Simulation summary

PET-OMAD-S (machine-learned potential) gives hexagonal As2In2Sr (11-20) (space group P6_3/mmc) (thickness t = 4.3 Å) a surface energy of 0.58 J/m2.
PBE+D3(BJ) gives trigonal AsI3 (space group P-31m) a V/N of 36.7 Å3/atom. Experimentally, AsI3 (R-3) has a volume of 40.19 Å³/atom (diffraction).
rev-vdW-DF2 predicts that neutral V_Mn in monoclinic MnPS3 (space group C2/m) (30-site supercell) has an average displacement of first-nearest-neighbor atoms away from the defect site of 0.081 angstrom and a maximum host-atom displacement of 0.145 angstrom.
PBEsol gives epsilon-Au3In (100) (thickness t = 7.1 Å) a vacuum work function of 4.88 eV.
PBEsol gives trigonal F6TiTl2 (11-20) (space group P-3m1) (thickness t = 5.9 Å) an ionization potential of 7.53 eV.
r2SCAN predicts that neutral V_S (3-fold site) in a sheet of Ga2NiS4 (28-atom cell, μ_i = μ_i(pure element)) (remark: doubtful: it includes the strain energy of another functional's geometry) has a defect formation enthalpy ΔH_f of 3.41 eV.
WC predicts that InGa3Al2As4N2 (space group Cm) has a computed VBM–CBM gap of 0.00 eV.
SevenNet-0 (machine-learned potential) predicts that tetragonal ordered Ga0.5Al0.5P (100) (space group P-4m2) (thickness t = 17.5 Å) has a surface energy of 0.77 J/m2.
optB88-vdW predicts that W_Mo (site 2 of 2) in orthorhombic Mo3NbSe8 (space group Imm2) (substituted fraction x = 1/6) (remark: doubtful: the average over energy may be far from the value at the Fermi level itself, and can even change the other way) has a near-Fermi-level density of states (DOS, window half-width ≈ 0.4 eV) of 0.273 states/eV per atom.
PBEsol predicts that alpha-GaHO2 has a V/N of 8.1 Å3/atom. Measurements on GaHO2 (Pnma) find a volume of 8.22 Å³/atom (293 K, diffraction).
PBE+D3(BJ) gives tetragonal CuO2Sn (space group P4mm) a near-Fermi-level density of states (DOS, window half-width ≈ 0.2 eV) of 0.452 states/eV per atom and an average v_F of 3.312 10⁵ m/s.
WC predicts that neutral V_Sn in tetragonal ordered Sn0.25Si0.25Ge0.5 (space group P-4m2) (32-atom cell, μ_i = μ_i(pure element)) (remark: doubtful: it includes the strain energy of another functional's geometry) has a defect formation enthalpy ΔH_f of 1.65 eV.
PBEsol gives the (11-20) surface of Cd2SeTe (space group P3m1) (4.4 Å film) a surface energy of 0.23 J/m2.
PW91 predicts that the (100) surface of rutile VO2 (space group P42/mnm) (6.8 Å film) has a net magnetization of 0.33 μ_B/atom.
LDA predicts that Ti_Hf in cubic HfN (space group Fm-3m) (substituted fraction x = 1/16) has a near-Fermi-level density of states (DOS, window half-width ≈ 0.4 eV) of 0.284 states/eV per atom.
r2SCAN gives Mg2OsH6 (space group Fm-3m) a unit cell dimension a of 6.633 angstrom. Measurements on it find a = 6.683 Å (K2PtCl6 type, powder, X-ray and neutron diffraction).
RPBE gives orthorhombic B2C4Li (010) (space group Amm2) (thickness t = 11.8 Å) a vacuum work function of 5.77 eV.
LDA predicts that a 2D sheet of trigonal Ge2S5Sc2 (space group P-3m1) (thickness of 2 layers) has a conduction band minimum below the vacuum level of 5.14 eV.
HSEsol gives NaLiCr2F8 (space group Immm) (remark: doubtful: it includes the strain energy of another functional's geometry) a LiCrF4–NaCrF4 mixing energy (P2/m endmembers as reference) of 9.914 meV atom⁻¹.
PBEsol+D3(BJ) gives tetragonal Li2PSbZn2 (space group P-4m2) a V/N of 17.1 Å3/atom.
PBE gives neutral F_i in rhodochrosite (CMnO3) (space group R-3c) (40-site supercell) a total spin moment per cell of 1 Bohr magnetons and a largest local magnetic moment (spin contribution) of 4.189 Bohr magnetons.
RPBE predicts that the (001) surface of Sc2TaNbO8 (space group Immm) (3.4 Å film) has a conduction band minimum below the vacuum level of 4.10 eV.
PBE predicts that monoclinic CoFe4 (space group C2/m) (remark: doubtful: it includes the strain energy of another functional's geometry) has a formation energy of 0.17 eV/atom.
optB86b-vdW gives the (100) surface of VWSi4 (space group C2/m) (15.7 Å film) (remark: doubtful: it includes the strain energy of another functional's geometry) a surface energy of 2.54 J/m2.
PBE0@PBE predicts that a 2D sheet of orthorhombic BN (space group Fmm2) (thickness of 5 layers) has a conduction band minimum below the vacuum level of 1.21 eV. Experiment gives BN (cubic, F-43m) an electron affinity of -0.3 eV.
PW91 gives Tl2ZnI2Cl2 (space group P21) a computed VBM–CBM gap of 3.38 eV.
PBE gives tetragonal BaCa3Cl4F4 (space group I4mm) a bulk modulus B of 41 GPa.
PBE+U gives the (111) surface plane of cuprite (Cu2O) (thickness t = 9.7 Å) a conduction band minimum below the vacuum level of 4.23 eV. In experiments on Cu2O (cuprite, Pn-3m), the electron affinity is 3.1 eV (300 K, approximate).
PET-MAD-S 1.6 (machine-learned potential) gives Cl_S in hexagonal MoS2Se2Ta (space group P-6m2) (substituted fraction x = 1/8) (remark: doubtful: it includes the strain energy of another functional's geometry) an energy of substitution of -0.51 eV.
r²SCAN+D3(BJ)-ATM gives HfSn3S8 (space group P-3m1) a computed VBM–CBM gap of 1.05 eV.
r2SCAN gives monoclinic NbSb2 (010) (space group C2/m) (thickness t = 3.6 Å) (remark: doubtful: it includes the strain energy of another functional's geometry) a surface energy of 1.07 J/m2.
r2SCAN predicts that B substituting for Ge in diamond-cubic Ge (space group Fd-3m) (1 in 32) has a near-Fermi-level density of states (DOS, window half-width ≈ 0.4 eV) of 0.132 states/eV per atom.